DFT results

Formula	Space group	System	Functional	Longitudinal sound speed in the polycrystalline material [km s⁻¹]	Polycrystalline shear wave velocity [km s⁻¹]	θD from elastic constants [K]	measured
CaSi2	P4_332	constrained to the SrSi2 lattice	DFT (PBE)	5.349	2.666	311.0	-
rock-salt PbSe	Fm-3m	-	SevenNet-0 (machine-learned potential)	2.896	1.537	164.3	longitudinal speed of sound 3200 m/s, or 3.2 km/s (300 K, ultrasonic pulse-echo), transverse speed of sound 1760 m/s, or 1.76 km/s (NaCl type), Debye temperature 156 K (0 K)
rock-salt InN	Fm-3m	-	GFN1-xTB (tight binding)	5.452	3.115	424.1	InN (wurtzite, P63mc): Debye temperature 660 K (calorimetric, calorimetry)
Sr3AsBi	Pm-3m	-	PBE+D3(BJ)	3.566	2.138	206.5	-
bcc Cr	-	-	PET-OMat-S (machine-learned potential)	6.957	3.976	581.5	longitudinal speed of sound 6.608 km/s (polycrystal, 293 K), transverse speed of sound 4.03 km/s (isotropic), Debye temperature 630 K (compiled low-temperature limit)
WZ AlAs	-	-	PBE+D3(BJ)	5.810	3.271	382.0	AlAs (F-43m): longitudinal speed of sound 5.7 km/s (approximate, derived from GaAs/AlAs superlattice line frequencies with elastic model, along growth axis, Raman folded acoustic phonons); AlAs (cubic, F-43m): Debye temperature 417 K (300 K)
CdFeO2	P4/mmm	-	DFT (PBEsol)	5.542	2.428	360.8	-
Ge	Ia-3	-	GFN1-xTB (tight binding)	4.496	2.514	294.9	Ge (Fd-3m): longitudinal speed of sound 5400 m/s, or 5.4 km/s, transverse speed of sound 3.1 km/s (293 K); Ge (diamond, Fd-3m): Debye temperature 370 K
Ga4Sb3P	P-43m	on the lattice of In4Sb3P	PET-OMAD-S (machine-learned potential)	3.411	2.306	235.8	-
CuPtSb	F-43m	-	SevenNet-l3i5 (machine-learned potential)	3.450	0.597	76.16	-
HfOS	P2_13	-	MACE-MPA-0 (machine-learned potential)	5.130	2.707	363.1	-
Os2Nb	Fd-3m	-	PET-OMat-S (machine-learned potential)	5.135	2.405	318.2	-